DFT results

We ran DFT (LDA) on ordered Mg0.25Cd0.25Zn0.5O (space group P3m1) (remark: doubtful) and found that its total (electronic + ionic) dielectric constant is 9.6.
We ran DFT-PBEsol on ordered GeZr0.5Ti0.5O4 (space group I-4) and found that its total (electronic + ionic) dielectric constant is 25.7.
We ran DFT-PBEsol on GeSi2N4 (space group I-42d) and found that its total (electronic + ionic) dielectric constant is 10.2.
We ran DFT-PBEsol on HfO2 (space group P4_2/nmc) and found that its total (electronic + ionic) dielectric constant is 62.6. In experiments on HfO2 (phase not stated), the static permittivity is 25 (bulk value).
When ordered Mg0.5Cd0.5In2O4 (space group F-43m) is calculated with DFT-PBE, the total (electronic + ionic) dielectric constant is 10.6.
We ran DFT-PBEsol on Zn4MgS3O2 (space group Imm2) (remark: doubtful) and found that its total (electronic + ionic) dielectric constant is 10.1.
When ordered SnZr0.5Ti0.5O3 (space group R3m) is calculated with DFT-PBEsol, the total (electronic + ionic) dielectric constant is 46.2.
When AlAuC2N4 (space group C2/m) is calculated with DFT-PBE, the total (electronic + ionic) dielectric constant is 8.4.
When ordered In0.5Al0.5S0.75Se0.25 (space group Pm) is calculated with DFT-PBEsol, the total (electronic + ionic) dielectric constant is 15.8.
When NaAlAsI (space group Fmmm) is calculated with DFT-PBE, the total (electronic + ionic) dielectric constant is 21.5.
When wurtzite ZnO is calculated with DFT-PBE (remark: doubtful), the total (electronic + ionic) dielectric constant is 10.8. Measurements on it find a static permittivity of 9 (300 K, bulk).
When ordered Al0.75Ga0.25N (space group Pm-3m) is calculated with DFT-PBEsol, the total (electronic + ionic) dielectric constant is 23.2.
When Mg2Br3Cl (space group Cm) is calculated with PBE+D3(BJ), the total (electronic + ionic) dielectric constant is 6.0.
When ordered Ba0.75Sr0.25Te (space group Pm-3m) is calculated with DFT-PBEsol, the total (electronic + ionic) dielectric constant is 13.3.
When half-Heusler LiZnAs (space group F-43m) is calculated with DFT-PBEsol (remark: doubtful), the total (electronic + ionic) dielectric constant is 19.0. As measured, it has a static permittivity of 10 (zincblende).
When AlGaInN3 (space group P3m1) is calculated with DFT-PBE (remark: doubtful), the total (electronic + ionic) dielectric constant is 12.1.
When ordered Mg0.25Zn0.75SiO3 (space group C2) is calculated with DFT-PBEsol, the total (electronic + ionic) dielectric constant is 8.0.
When B2SbAs (space group P-4m2) is calculated with DFT-PBE (remark: doubtful), the total (electronic + ionic) dielectric constant is 11.3.
We ran DFT-PBEsol on ZrSiN2O (space group Cc) and found that its total (electronic + ionic) dielectric constant is 9.2.
We ran DFT-PBEsol on Mg6P3BrCl2 (space group R32) (remark: doubtful) and found that its total (electronic + ionic) dielectric constant is 10.7.
When ordered SrZr0.5Ti0.5O3 (space group Fm-3m) is calculated with DFT (LDA), the total (electronic + ionic) dielectric constant is 323.2.
We ran DFT-PBEsol on In2AlF9 (space group P-3m1) and found that its total (electronic + ionic) dielectric constant is 6.2.
When Mg2Zn2SnSiO8 (space group Imm2) is calculated with r2SCAN+D3(BJ)-ATM, the total (electronic + ionic) dielectric constant is 11.7.
We ran DFT-PBEsol on AlN (space group Fm-3m) and found that its total (electronic + ionic) dielectric constant is 18.6. Experimentally, AlN (hexagonal, P63mc) has a static permittivity of 8.5.
We ran DFT (r2SCAN) on Cs3RbH4 (space group Pm-3m) and found that its total (electronic + ionic) dielectric constant is 9.8.
When AlInO3 (space group R3c) is calculated with DFT-PBEsol, the total (electronic + ionic) dielectric constant is 13.4.
We ran DFT-PBEsol on zinc-blende ZnS and found that its total (electronic + ionic) dielectric constant is 9.0. When it is measured, the static permittivity is 8.3 (sphalerite, mineral).
When InAlN2 (space group Pmn21) is calculated with DFT-PBE (remark: doubtful), the total (electronic + ionic) dielectric constant is 11.5.
When ordered BeTe0.75Se0.25 (space group P-43m) is calculated with DFT-PBEsol, the total (electronic + ionic) dielectric constant is 8.6.
When half-Heusler CoTiSb is calculated with DFT-PBE (remark: doubtful), the total (electronic + ionic) dielectric constant is 31.6.
When MgO (space group Fm-3m) is calculated with DFT-PBE, the total (electronic + ionic) dielectric constant is 10.7. In experiments on it, the static permittivity is 9.65 (298 K, dielectric measurement).
We ran DFT-PBEsol on TaBaSbO6 (space group P312) and found that its total (electronic + ionic) dielectric constant is 12.8.